Simulation summary

At the HSE03 level, NiCa (space group P63/mmc, hexagonal) (remark: without LO-TO splitting) shows a highest zone-center phonon of 262 cm-1.
At the PBEsol+D3(BJ) level, wurtzite ZnTe (remark: without LO-TO splitting) shows a highest zone-center phonon of 201 cm-1. When ZnTe (F-43m) is measured, the highest zone-centre phonon is 176.8 cm⁻¹ (inelastic neutron scattering at room temperature).
According to optB88-vdW, B2 AlNi (+2% uniaxial strain along [110], other dimensions held) (remark: without LO-TO splitting) has a highest zone-center phonon of 279 cm-1.
According to PBEsol, Zr2HfSiO8 (space group P-42m, tetragonal) (on the lattice of HfZr2TiO8) (remark: without LO-TO splitting) has a highest zone-center phonon of 780 cm-1.